DFT results

BEEF-vdW gives barium nickel tungstate (Ba<sub>2</sub>NiWO<sub>6</sub>) [Fm-3m] a calculated E<sub>g</sub> (direct) of 1.71 eV. When it is measured, the band gap is 3.2 eV (powder, UV-visible diffuse reflectance).
LAK gives L21 Rh<sub>2</sub>MnSn a magnetic moment of 1.27 Bohr magnetons per atom. Experimentally, it has a saturation moment per atom of 0.775 μB (L21, spontaneous magnetisation at 4.2 or 5 K).
RPBE predicts that spinel zinc gallate [Fd-3m] has a bulk modulus B<sub>0</sub> of 155 GPa. Measurements on ZnGa2O4 (Fd-3m) find a bulk modulus of 233 GPa (spinel).
BLYP predicts that CrOCl [Pmmn] (remark: it relaxed far from the starting structure) has a spin magnetic moment μ<sub>S</sub> on the chromium atom of 2.43 Bohr magnetons.
PET-OMat, harmonic, on a structure that the potential relaxed and DFT didn't gives 1T-TiSe2 [P-3m1] (remark: without LO-TO splitting) a highest-frequency Γ mode without LO–TO splitting of 301 cm-1.
HSEsol predicts that C15 ZrFe<sub>2</sub> [Fd-3m] has a second-order elastic constant C<sub>33</sub> of 235 GPa, a second-order elastic constant C<sub>44</sub> of 78.0 GPa and a second-order elastic constant C<sub>66</sub> of 78.0 GPa.
r2SCAN predicts that tungsten oxytetrafluoride (WOF<sub>4</sub>) [P-1] has an atomisation energy per atom of 5.13 eV per atom.
revPBE predicts that beta-cadmium diphosphide [P4<sub>3</sub>2<sub>1</sub>2] (remark: of the electrons alone, at long wavelengths) has a refractive index of 3.11 and a birefringence of 0.0993. Experimentally, it has a refractive index of 3.281 (single crystal, at 632.8 nm, along c, 293 K).
RPBE gives CeB4 [P4/mbm] a unit cell dimension a of 7.217 Å and a c lattice constant of 4.100 Å. As measured, it has a = 7.198, c = 4.085 Å (D1_e (ThB4 type)).
PET-OMat, Reuss's bound at 300 K, on a structure that the potential relaxed and DFT didn't predicts that cobalt(II) fluoride (CoF<sub>2</sub>) [P4<sub>2</sub>/mnm] has a bulk modulus B<sub>0</sub> of 91 GPa. Experiment gives it a bulk modulus of 102 GPa.
LDA predicts that AgAlTe2 [I-42d] has a unit cell dimension a of 6.210 Å and a c lattice constant of 12.014 Å. Experiment gives it a = 6.309, c = 11.85 Å (chalcopyrite, 298 K).
SCAN predicts that monoclinic copper(II) fluoride [P2<sub>1</sub>/c] has a spin magnetic moment μ<sub>S</sub> on the copper atom of 0.77 Bohr magnetons. In the lab, CuF2 (P21/c) shows an ordered moment of 0.75 μB (monoclinic distorted rutile, for Cu, neutron powder diffraction).
vdW-DF3-opt2 predicts that Ni<sub>2</sub>MnIn [Fm-3m] has a unit cell dimension a of 6.003 Å. When it is measured, a = 6.071 Å (L2_1, X-ray diffraction).
vdW-DF-cx gives lead germanate (Pb<sub>5</sub>Ge<sub>3</sub>O<sub>11</sub>) [P3] a bulk modulus B<sub>0</sub> of 38 GPa. In the lab, it shows a bulk modulus of 39.51 GPa (trigonal, single crystal, 298 K, Hill average of single-crystal constants, adiabatic, ultrasonic pulse).
RPBE gives CsHoZnTe<sub>3</sub> [Cmcm] a unit cell dimension a of 4.506 Å, a cell length b of 17.935 Å and a c lattice constant of 11.899 Å. In experiments on CsHoZnTe3 (Cmcm), a = 4.376, b = 16.721, c = 11.582 Å (153 K, diffraction, on the paper's own axes).
an optimally tuned hybrid with spin-orbit coupling predicts that ZnWO4 [P2/c] (on the r2SCAN structure) has a calculated E<sub>g</sub> (direct) of 4.85 eV.